{"formula": "LiPtIn2", "sg": "Fm-3m", "xc": "PBEsol", "bulk modulus B [GPa]": 99}
{"formula": "SnSi2", "sg": "I-4m2", "xc": "AM05", "theoretical minimum direct band gap [eV]": 0.279}
{"formula": "Cd2SSe", "sg": "P3m1", "xc": "PET-OMat-S (machine-learned potential)", "mean κ_lat (T = 300 K) [W m⁻¹ K⁻¹]": 9.439, "κ_L perpendicular to c at 300 K [W m⁻¹ K⁻¹]": 9.048, "c-axis component of the lattice thermal conductivity tensor at 300 K [W m⁻¹ K⁻¹]": 10.22, "isotropic average of the lattice thermal conductivity tensor at 300 K in the absence of isotopic disorder [W m⁻¹ K⁻¹]": 9.671}
{"formula": "hcp Y", "sg": "P63/mmc", "case": "+1.5% biaxial strain in the (0001) plane", "xc": "MEAM (force field)", "remark": "without LO-TO splitting", "highest phonon wavenumber at q = 0 (without LO–TO splitting) [cm^-1]": 136}
{"formula": "zinc-blende indium monophosphide", "sg": "F-43m", "case": "-1.5% uniaxial strain along [001]", "xc": "PBEsol", "density [g/cc]": 4.799, "average nearest-neighbour interatomic distance [Å]": 2.540, "min. In–1NN distance [Å]": 2.540, "d_max from In to its first coordination shell [Å]": 2.540, "strain averaged over the two transverse directions [%]": 0.545, "measured": "unstrained InP (cubic, F-43m): density = 4.79 g/cm³"}
{"formula": "NaH (sodium hydride)", "sg": "Fm-3m", "case": "at 6 GPa", "xc": "PET-OMAD-S (machine-learned potential)", "atomic volume [A^3/atom]": 11.4, "measured": "NaH (Fm-3m) at ambient pressure: volume = 14.53 Å³/atom (diffraction)"}
{"formula": "GaAl2AsSb2", "sg": "I-4m2", "xc": "PBEsol", "formation energy per atom [eV atom⁻¹]": -0.19}
{"formula": "ZrTa2C3", "sg": "I4/mmm", "xc": "PET-OMat-S (machine-learned potential)", "formation energy per atom [eV atom⁻¹]": -0.75}